According to r²SCAN with spin-orbit coupling, half-Heusler ScPdSb has a r²SCAN valence-band split-off gap Δso of 0.214 eV, a VBM spin splitting (r2SCAN) of 0.000 meV, a r2SCAN spin splitting at the conduction band minimum of 3 meV, a r2SCAN Rashba coefficient αR at the CBM of 0.17 eV Å and a fraction of the CBM spin texture along a single axis (r2SCAN) of 50 %.
At the DFT-PBE level, SiP₂O₇ [I4̄] shows a volume of 23.3 Å3/atom. In experiments on SiP2O7 (P21/c), the volume is 10.88 Å³/atom (diffraction).
According to r²SCAN+rVV10, MnSbOF₃ [P1̄] has a net magnetization of 0.00 μ_B/atom.
According to DFT-r2SCAN, CaCu₃Pt₄O₁₂ [Im3̄] has a crystal density of 9.46 g/cc.
At the r²SCAN+rVV10 level, BaSbO₂(OH)₃ [P1̄] shows a calculated Eg of 4.08 eV.
According to DFT-HSE06, SnTa2MoS6 [P6322] has a calculated Eg of 1.06 eV.
According to DFT-HSE06, YScSi₂O₇ [C2] has a calculated Eg of 6.68 eV.
According to DFT-r2SCAN, CaNi₃Cu₂ [P6/mmm] has an E_form of -0.09 eV/atom.
According to DFT-r2SCAN, LiZnSi [P6̄m2] has a crystal density of 3.65 g/cc, an E_compound − E_competing phases of 16 meV/atom, an atomization energy per atom of 2.77 eV/atom and a total DOS at the Fermi energy of 0.15 per eV per atom.
According to DFT-r2SCAN, MnTlAs [P4/nmm] has a volume of 24.6 Å3/atom.
At the r²SCAN with independent particles and HSE06's gap, at long wavelengths level, chalcopyrite ZnSiP2 [I-42d] (gap: HSE06, wavelength: 589, thickness: 500) shows a long-wavelength refractive index (IPA) of 3.01 and an independent-particle birefringence Δn in the long-wavelength limit of 0.008. Measurements on it find a refractive index of 3.06 (at 900 nm, in the basal plane, 300 K) and a size of the birefringence of 0.0065 (at 2066 nm, 77 K).
According to r²SCAN+U, LuNbO4 [P4/nbm] has a volume of 11.7 Å3/atom.
According to DFT-r2SCAN, Tl₃Co₄F₁₃ [I4/mmm] has an E_form of -2.09 eV/atom.
According to DFT-r2SCAN, KBaBiCl₆ [P3̄1c] has a net magnetization of 0.00 μ_B/atom.
At the DFT-r2SCAN level, B2CN2 [R3m] shows an E_form of -0.97 eV/atom.
According to DFT-r2SCAN, YMnAs2 [P21/m] has a maximum atomic magnetic moment μ_max of 3.68 μ_B, a volume magnetization μ0M of 0.00 T, an abs((N_↑ − N_↓)/(N_↑ + N_↓)) at EF of 0.0 % and an energy change from FM to the most stable non-FM ordering of -30 meV per magnetic atom.
According to r²SCAN+U, NiAlO₂ [R3̄m] has a crystal density of 4.98 g/cc and a total DOS at the Fermi energy of 0.209 per eV per atom.
According to DFT-r2SCAN, YMg₂Rh₄Bi [P4/mmm] has a crystal density of 9.38 g/cc, an atomization energy per atom of 4.53 eV/atom and a total DOS at the Fermi energy of 0.25 per eV per atom.
According to HSEsol, CsLaBr₄ [R3̄m] has a net magnetization of 0.00 μ_B/atom.
At the DFT-r2SCAN level, CdI2-type GeI₂ [P3̄m1] shows a crystal density of 4.80 g/cc, an E_compound − E_competing phases of -15 meV/atom and an atomization energy per atom of 2.44 eV/atom. In the lab, GeI2 (P-3m1) shows a cohesive energy of 2.31 eV per atom (heats of formation).
According to DFT-r2SCAN, ThMn₂Zn₂ [I4/mmm] has a crystal density of 8.15 g/cc, an E_compound − E_competing phases of 40 meV/atom, an atomization energy per atom of 3.22 eV/atom and a total DOS at the Fermi energy of 0.71 per eV per atom.
According to DFT-r2SCAN, CoNi₃Pt₄ [R3̄m] has a maximum atomic magnetic moment μ_max of 2.15 μ_B, a volume magnetization μ0M of 0.61 T, an abs((N_↑ − N_↓)/(N_↑ + N_↓)) at EF of 41 % and an energy change from FM to the most stable non-FM ordering of 104 meV per magnetic atom.
At the r²SCAN+rVV10 level, Ga₄SnTeSe₄ [R3m] shows a net magnetization of 0.00 μ_B/atom.
According to DFT-r2SCAN, cubic perovskite LaGaO₃ has an E_form of -2.93 eV/atom.